DFT results

- BSe (Fmm2, no. 42), nanosheet, 3-layer slab: r2SCAN+D3(BJ) calculated band gap 2.42 eV
- K4Y2Sb2Se7I (P1, no. 1), intermediate defect pair: HSE06 hybrid DFT (remark: doubtful: it includes the strain energy of another functional's geometry) interaction energy of the pair (negative for attraction) -0.674 eV
- Hf2CuGe (P21/m, no. 11), (010) surface plane, 11.2 Å thick layer: r2SCAN meta-GGA density of states within about 0.2 eV of the Fermi level 0.791 states/eV per atom
- BaNiO3 (P63mc, no. 186), point defect Cr_Ni, substituted fraction x = 1/6: HSE06 hybrid DFT calculated gap between filled and empty levels 2.708 eV, net spin moment of the cell 2 μB, largest spin moment on one atom 1.712 μB
- Co2WSi2 (I4/mmm, no. 139): r2SCAN-L density of states within about 0.2 eV of the Fermi level 0.725 states/eV per atom
- In6Se3S5 (R3m, no. 160): HSE06 hybrid DFT density of states within about 0.4 eV of the Fermi level 0.280 states/eV per atom
- BaCu2GaSe4 (I-42m, no. 121), neutral point defect Ga_Cu, 32 atoms per supercell: HSE06 hybrid DFT density of states within about 0.4 eV of the Fermi level 0.191 states/eV per atom
- MgAg2Zn (P4/mmm, no. 123): WC volume 16.3 Å³ per atom [experimental value: MgAg2Zn (Fm-3m): volume = 16.78 Å³/atom (diffraction)]
- CaLa2Te3 (P-3m1, no. 164), neutral point defect La_Ca, 24 atoms per supercell: WC density of states within about 0.4 eV of the Fermi level 0.562 states/eV per atom
- In2Sb4Te9 (Cm, no. 8): HSE06+D3 mean spacing of the layers 10.23 Å
- HfZrGa2 (C2, no. 5), neutral point defect O_i, 32-atom supercell, referenced to the pure elements: DFT-LDA (remark: doubtful: it includes the strain energy of another functional's geometry) formation energy -5.05 eV
- V2Mo (I4/mmm), (110) surface, 10.6 Å film: r2SCAN meta-GGA mean distance to the nearest neighbour 2.549 Å, distance between the film's outermost nuclei 8.592 Å, shortest distance between two atoms 2.499 Å
- HfNbCr4 (F-43m, no. 216): optB86b-vdW density of states within about 0.4 eV of the Fermi level 0.836 states/eV per atom
- MgPSe3, point defect Bi_Se in a sheet, substituted fraction x = 1/24: DFT-LDA calculated gap between filled and empty levels 0.222 eV
- VPt9Pd2 (P4/mmm, no. 123), point defect Au_Pt (site 4 of 4), substituted fraction x = 1/36: DFT (PBEsol) density of states within about 0.4 eV of the Fermi level 1.278 states/eV per atom, spin polarisation near the Fermi level 5.53 %, largest spin moment on one atom 0.458 μB
- Ca2Pd6Ga (C2/m, no. 12): HSE06 hybrid DFT density of states within about 0.4 eV of the Fermi level 0.266 states/eV per atom